Crystal & Space group & Case & observed & Method & Remark & Result \\
\hline
Mo1 Nb1 Pt2 & Pmm2, orthorhombic & - & - & GGA-PBEsol & - & cell volume per atom 15 Å^3/atom \\
wurtzite CdS & P63mc, hexagonal & - & volume = 25.12 Å³/atom (diffraction) & MS2 & - & cell volume per atom 25 Å^3/atom \\
B8 BaO & - & [1-100] axis strained uniaxially by -2.4% & unstrained BaO (cubic, Fm-3m): density = 5.992 g/cm³ (single crystal, 298 K) & GGA-PBEsol & - & cell length a 3.692 Å; unit-cell edge length c 6.551 Å; mass density 6.462 g/cc; mean NN distance 2.673 Å; minimum distance from Ba to its nearest neighbors 2.673 Å; longest Ba–neighbour distance in the first coordination sphere 2.720 Å \\
ordered Sb2S1.5Se0.5Te & - & sheet, uniaxially strained in-plane by -2.4%, normal to a shortest lattice vector & - & DFT-LDA & doubtful & electron affinity 4.7 eV \\
CoHgAsBr & P3m1 & - & - & GGA-PBE & - & mass density 7.338 g/cc; mean NN distance 2.393 Å; cell length a 3.630 Å; unit-cell edge length c 8.217 Å; average of the 4 shortest interatomic distances from the Co site 2.277 Å \\
Ni4 Pt1 Ti5 & P4/mmm, tetragonal & in the unit cell of PtNi4Al5 & - & GGA-PBEsol & - & mean NN distance 2.498 Å; first-shell ⟨d⟩ at the Ti site 2.592 Å \\
Ag1 Co1 Sn8 & C222, orthorhombic & - & - & MACE-MPA-0 (machine-learned potential) & - & lowest zone-center optical phonon frequency (negative if imaginary) 36.57 cm-1 \\
Al1 Ga5 N6 & P31m, trigonal & +2% strain along the [11-20] axis, no transverse cell relaxation & - & GGA-PBE & - & me* 0.18 m_0 \\
ordered Sr0.5Ba0.5RuO3 & P4/mmm, tetragonal & - & - & r²SCAN & doubtful: it includes the strain energy of another functional's geometry & E_form -2.1 eV/atom \\
F1 H1 Hf2 & P-4m2, tetragonal & at 6 GPa & - & DFT-LDA & - & average DOS within approximately ±0.2 eV of the Fermi level 0.433 states/eV per atom; average vF 3.658 10⁵ m/s \\
high quartz (SiO2) & - & -1.2% biaxial strain parallel to (0001) & unstrained SiO2 (quartz, P3121): band gap = 9.0 eV (approximate) & HSE06@PBE & - & calculated energy band gap 7.5 eV \\
Mn1 Zn4 & Im-3m, cubic & [001] axis strained uniaxially by -1% & - & PET-OMat-S (machine-learned potential) & not the ground state & cell volume per atom 19 Å^3/atom \\